Calculated properties

NaAgF2 (P3m1) was studied in r²SCAN, where its average volume per atom equals 13.2 Å³/atom. Ti2SiGe (Pmmm) was studied in MACE-MPA-0 (machine-learned potential), where its average volume per atom equals 15.5 Å³/atom. Within rev-vdW-DF2, beta-stannous sulfide (-1.6% uniaxial strain along [001]) is found to have an average volume per atom of 24.0 Å³/atom. As measured, unstrained SnS (Pnma) has a volume of 24.54 Å³/atom (diffraction). Sn$_4$PbS$_5$ (I4/mmm, No. 139) (-0.75% biaxial strain in the (001) plane) was studied in PET-OMAD-S (machine-learned potential), where its average volume per atom equals 23.7 Å³/atom. Within PBE, CaCO3 (Pnma) (+2% biaxial strain in the (010) plane) is found to have an average volume per atom of 13.2 Å³/atom. In the lab, unstrained CaCO3 (Pnma) shows a volume of 11.36 Å³/atom (diffraction). Within PBEsol, TlInTeSe (Ima2, No. 46) is found to have an average volume per atom of 29.5 Å³/atom. Within PET-OMat-S+D3(BJ) (machine-learned potential), 24R-SiC (R3m) is found to have an average volume per atom of 10.3 Å³/atom. When SiC (R3m) is measured, the volume is 10.37 Å³/atom (24-layer polytype, diffraction). Within PET-OMat-S (machine-learned potential), Y$_4$Se$_3$ (R$\bar{3}$m, No. 166) is found to have an average volume per atom of 25.9 Å³/atom. rock-salt SrO (Fm-3m) was studied in PBE+D3, where its average volume per atom equals 17.2 Å³/atom. In experiments on SrO (Fm-3m), the volume is 14.99 Å³/atom (diffraction). Within MACE-MPA-0 (machine-learned potential), Cd$_2$PI (P3m1, No. 156) (+1% uniaxial strain along [11-20]) is found to have an average volume per atom of 32.7 Å³/atom. RuNi (Pm$\bar{3}$m, No. 221) (at 1.5 GPa) was studied in PBE, where its average volume per atom equals 12.3 Å³/atom. KLaPdO3 (C2/m) (-1.6% biaxial strain in the (010) plane) was studied in PBE, where its average volume per atom equals 16.1 Å³/atom. In the lab, unstrained KLaPdO3 (C2/m) shows a volume of 15.97 Å³/atom (294 K, diffraction). ordered Al$_{0.5}$Ga$_{0.5}$ (P4/mmm, No. 123) (at 6 GPa) was studied in LDA, where its average volume per atom equals 15.1 Å³/atom. rock-salt lithium hydride was studied in PBE+D3(BJ), where its average volume per atom equals 7.4 Å³/atom. Experiment gives it a volume of 8.16 Å³/atom (diffraction). Within MACE-MPA-0 (machine-learned potential), rutile TiO2 (P42/mnm) (at 5 GPa) is found to have an average volume per atom of 10.4 Å³/atom. Measurements on TiO2 (P42/mnm) at ambient pressure find a volume of 10.40 Å³/atom (diffraction). simple cubic arsenic was studied in revPBE, where its average volume per atom equals 20.7 Å³/atom. When As (R-3m) is measured, the volume is 21.33 Å³/atom (78 K, diffraction). Within vdW-DF-cx, Al$_2$TlKF$_8$ (Cmmm, No. 65) is found to have an average volume per atom of 13.6 Å³/atom. Within PBEsol, lanthanum hexaboride (Pm$\bar{3}$m, No. 221) (+0.75% uniaxial strain along [001]) is found to have an average volume per atom of 10.1 Å³/atom. In the lab, unstrained LaB6 (Pm-3m) shows a volume of 10.26 Å³/atom (diffraction). Within MEAM (force field), L12 MnNi3 (Pm-3m) is found to have an average volume per atom of 11.3 Å³/atom. In the lab, it shows a volume of 11.60 Å³/atom (diffraction). Within PET-OMAD-S (machine-learned potential), InAl$_5$N$_6$ (P4/mmm, No. 123) is found to have an average volume per atom of 9.2 Å³/atom. Within optB88-vdW, Mo2TeSe (P3m1) is found to have an average volume per atom of 20.7 Å³/atom. ZnSnSeTe (P4/mmm, No. 123) was studied in LDA, where its average volume per atom equals 24.1 Å³/atom. Within PW91, NiLiSeTe (R3m, No. 160) (at 12 GPa) is found to have an average volume per atom of 16.3 Å³/atom. Within PET-OMat-S (machine-learned potential), Ni$_2$Pd (P$\bar{3}$m1, No. 164) (+1% uniaxial strain along [0001]) is found to have an average volume per atom of 12.6 Å³/atom.